GeSi3O8 (C2)
functional: SevenNet-l3i5 (machine-learned potential)
volume: 15.4 Å3/atom

hexagonal tungstic oxide (P6/mmm, no. 191)
functional: GGA-PBEsol
cell parameter a: 7.379 Å
c-axis length: 3.794 Å
density: 6.456 g cm⁻³
⟨d_NN⟩: 1.898 Å
shortest bond length from O to its first coordination sphere: 1.897 Å
maximum distance from O to its first-shell neighbors: 1.900 Å
experiment: a = 7.298, c = 3.899 Å (powder, diffraction); WO3 (monoclinic, P21/c): density = 7.2 g/cm³

S3 Se3 Sn2 Zr1 (P3m1, no. 156), on the lattice of TiSn2S3Se3
functional: LAK
calculated lowest direct band-gap energy E_dir: 1.420 eV

orthorhombic perovskite strontium zirconium oxide (Pnma, no. 62)
functional: GGA-PBEsol
volume: 13.7 Å3/atom
experiment: volume = 13.79 Å³/atom (diffraction)

Al1 As5 Ga6 N2 (Cm, no. 8)
functional: GFN1-xTB (tight binding)
volume: 20.0 Å3/atom

B82 Ni2In, at 2 GPa
functional: PET-OMat-S (machine-learned potential)
volume: 13.8 Å3/atom
experiment: Ni2In (P63/mmc) at ambient pressure: volume = 12.97 Å³/atom (diffraction)

Co1 Hg5 O6 (P3m1, no. 156)
functional: GGA-PBE
volume: 17.1 Å3/atom

ordered Sn0.25Ge0.25Si0.5O2 (Amm2, no. 38)
functional: GGA-PBE
enthalpy of formation: -1.97 eV per atom